First-principles data

* ordered GaSb0.5As0.5 [P-4m2, No. 115], biaxially strained by -1.5% in the (100) plane: DFT-LDA c 17.20 angstrom, crystal density 5.723 g/cm³, ⟨dNN⟩ 2.497 angstrom, shortest As–X distance (X in the first shell) 2.445 angstrom, longest As bond length in the first coordination shell 2.468 angstrom, lattice strain perpendicular to the (100) planes 0.981 %
* EuSnN2 [P3m1, No. 156], biaxially strained by -3% in the (10-10) plane: GGA-PBE c 5.849 angstrom, crystal density 6.915 g/cm³, ⟨dNN⟩ 2.156 angstrom, shortest Eu–X distance (X in the first shell) 2.307 angstrom, longest Eu bond length in the first coordination shell 2.475 angstrom, lattice strain perpendicular to the (10-10) planes 3.711 %
* Pd5TlAs [P4/mmm, No. 123], -1% [100] uniaxial strain: r²SCAN c 7.134 angstrom, crystal density 11.64 g/cm³, ⟨dNN⟩ 2.596 angstrom, shortest Pd–X distance (X in the first shell) 2.487 angstrom, longest Pd bond length in the first coordination shell 2.918 angstrom, average strain perpendicular to the loading direction 0.418 % [measured: unstrained Pd5TlAs (P4/mmm): a = 4.001, c = 7.043 Å (powder XRD)]
* NaGa4 [I4/mmm, No. 139]: GGA-PBEsol (remark: doubtful) c 11.22 angstrom, ⟨dNN⟩ 2.688 angstrom, shortest Ga–X distance (X in the first shell) 2.483 angstrom [measured: a = 4.226, c = 11.263 Å]
* ordered W0.5Mo0.5 [R3, No. 146], +1% [1-100] uniaxial strain: GGA-PBE c 8.725 angstrom, crystal density 14.31 g/cm³, ⟨dNN⟩ 2.603 angstrom, shortest W–X distance (X in the first shell) 2.528 angstrom, longest W bond length in the first coordination shell 3.129 angstrom, average strain perpendicular to the loading direction -0.334 %
* CeFeRuP2 [I-4m2, No. 119]: GGA-PBE (remark: doubtful) c 9.766 angstrom
* SnPbGe2 [P-4m2, No. 115], +1.5% [100] uniaxial strain: GGA-PBE c 6.289 angstrom, crystal density 6.127 g/cm³, ⟨dNN⟩ 2.731 angstrom, shortest Sn–X distance (X in the first shell) 2.713 angstrom, longest Sn bond length in the first coordination shell 2.725 angstrom, average strain perpendicular to the loading direction -0.382 %
* Ta2NbN3 [P-6, No. 174], biaxially strained by -2% in the (10-10) plane: GGA-PBEsol c 2.837 angstrom, crystal density 12.56 g/cm³, ⟨dNN⟩ 2.057 angstrom, shortest Nb–X distance (X in the first shell) 2.131 angstrom, longest Nb bond length in the first coordination shell 2.150 angstrom, lattice strain perpendicular to the (10-10) planes 1.509 %
* ordered MgSn0.5Si0.5N2 [I-4, No. 82], biaxially strained by -3% in the (100) plane: GGA-PBEsol c 8.534 angstrom, crystal density 4.416 g/cm³, ⟨dNN⟩ 1.868 angstrom, shortest Sn–X distance (X in the first shell) 2.043 angstrom, longest Sn bond length in the first coordination shell 2.051 angstrom, lattice strain perpendicular to the (100) planes 2.930 %
* stannite Cu2ZnGeTe4, biaxially strained by -1% in the (100) plane: r²SCAN c 11.87 angstrom, crystal density 5.972 g/cm³, ⟨dNN⟩ 2.572 angstrom, shortest Te–X distance (X in the first shell) 2.546 angstrom, longest Te bond length in the first coordination shell 2.660 angstrom, lattice strain perpendicular to the (100) planes 1.122 % [measured: unstrained Cu2ZnGeTe4 (I-42m): c = 11.918 Å (reported as stannite, Cu/Zn disorder likely, X-ray diffraction); unstrained Cu2ZnGeTe4 (stannite, I-42m): density 6.067 g/cm³ (300 K, X-ray)]
* wurtzite AlN, biaxially strained by -1.6% in the (10-10) plane: GGA-PBEsol c 4.904 angstrom, crystal density 3.325 g/cm³, ⟨dNN⟩ 1.877 angstrom, shortest N–X distance (X in the first shell) 1.877 angstrom, longest N bond length in the first coordination shell 1.888 angstrom, lattice strain perpendicular to the (10-10) planes 1.065 % [measured: unstrained AlN (cph, P63mc): density 3.27 g/cm³ (from lattice parameter); unstrained AlN (hcp, P63mc): a = 3.11, c = 4.975 Å]
* γ-GaSe, biaxially strained by +2% in the (0001) plane: r2SCAN+D3(BJ) (remark: doubtful) c 23.72 angstrom, lattice strain perpendicular to the (0001) planes -1.533 % [measured: unstrained GaSe (hexagonal, c = 23.86 polytype, R3m): a = 3.74, c = 23.86 Å]
* Ni2AsBr [P-4m2, No. 115], +1.2% [100] uniaxial strain: GGA-PBEsol c 6.662 angstrom, crystal density 6.296 g/cm³, ⟨dNN⟩ 2.300 angstrom, shortest Ni–X distance (X in the first shell) 2.260 angstrom, longest Ni bond length in the first coordination shell 2.417 angstrom, average strain perpendicular to the loading direction -0.274 %
* MoBr3 [P63/mcm, No. 193], biaxially strained by +0.8% in the (10-10) plane: PBE+D3(BJ) c 6.010 angstrom, crystal density 4.919 g/cm³, ⟨dNN⟩ 2.585 angstrom, shortest Mo–X distance (X in the first shell) 2.585 angstrom, longest Mo bond length in the first coordination shell 2.586 angstrom, lattice strain perpendicular to the (10-10) planes -0.385 % [measured: unstrained MoBr3 (hexagonal, P63/mcm): density 4.89 g/cm³ (298 K)]
* Mo3Si5C8 [P3m1, No. 156], biaxially strained by +2% in the (10-10) plane: r²SCAN c 22.17 angstrom, crystal density 4.686 g/cm³, ⟨dNN⟩ 1.924 angstrom, shortest C–X distance (X in the first shell) 1.870 angstrom, longest C bond length in the first coordination shell 2.167 angstrom, lattice strain perpendicular to the (10-10) planes -1.371 %
* tetragonal PbTiO3 [P4mm], +3% uniaxial strain along [110]: GGA-PBEsol (remark: doubtful) c 4.051 angstrom, average strain perpendicular to the loading direction -1.619 % [measured: unstrained PbTiO3 (P4mm): a = 3.904, c = 4.157 Å (295 K, experimental ambient value quoted from Joseph et al.)]
* TiNiSi4 [R-3m], +1% uniaxial strain along [11-20]: GGA-PBEsol c 22.60 angstrom, crystal density 4.179 g/cm³, ⟨dNN⟩ 2.351 angstrom, shortest Ti–X distance (X in the first shell) 2.576 angstrom, longest Ti bond length in the first coordination shell 2.735 angstrom, average strain perpendicular to the loading direction -0.307 %
* Li8HfO6 [R-3, No. 148], biaxially strained by -1.2% in the (11-20) plane: GGA-PBEsol c 15.17 angstrom, crystal density 4.241 g/cm³, ⟨dNN⟩ 1.914 angstrom, shortest O–X distance (X in the first shell) 1.856 angstrom, longest O bond length in the first coordination shell 2.430 angstrom, lattice strain perpendicular to the (11-20) planes 0.839 %
* WSe3 [P4/nmm, No. 129]: GGA-PBE (remark: doubtful) c 6.636 angstrom
* AuSbSn2 [P-3m1]: GGA-PBE (remark: doubtful) c 6.509 angstrom, average Sb-site bond length (8 nearest neighbors) 3.179 angstrom
* Sr2TiSnO6 [I4/m, No. 87], +1% [110] uniaxial strain: GGA-PBE c 8.093 angstrom, crystal density 5.572 g/cm³, ⟨dNN⟩ 2.119 angstrom, shortest Sr–X distance (X in the first shell) 2.631 angstrom, longest Sr bond length in the first coordination shell 3.102 angstrom, average strain perpendicular to the loading direction -0.230 %
* cinnabar-type HgSe, biaxially strained by +4.5% in the (10-10) plane: GGA-PBEsol c 10.13 angstrom, crystal density 8.713 g/cm³, ⟨dNN⟩ 2.536 angstrom, shortest Hg–X distance (X in the first shell) 2.529 angstrom, lattice strain perpendicular to the (10-10) planes -3.921 % [measured: unstrained HgSe (sphalerite, F-43m): density 8.25 g/cm³]
* ordered In0.8Al0.2P [R3m, No. 160], biaxially strained by -2.4% in the (10-10) plane: GGA-PBE c 49.62 angstrom, crystal density 4.349 g/cm³, ⟨dNN⟩ 2.486 angstrom, shortest P–X distance (X in the first shell) 2.342 angstrom, longest P bond length in the first coordination shell 2.553 angstrom, lattice strain perpendicular to the (10-10) planes 1.791 %
* ordered PbZr0.5Ti0.5O3 [P4mm, No. 99], +2% [100] uniaxial strain: GGA-PBE c 8.645 angstrom, crystal density 7.616 g/cm³, ⟨dNN⟩ 2.077 angstrom, shortest Zr–X distance (X in the first shell) 1.959 angstrom, longest Zr bond length in the first coordination shell 2.095 angstrom, average strain perpendicular to the loading direction -1.356 %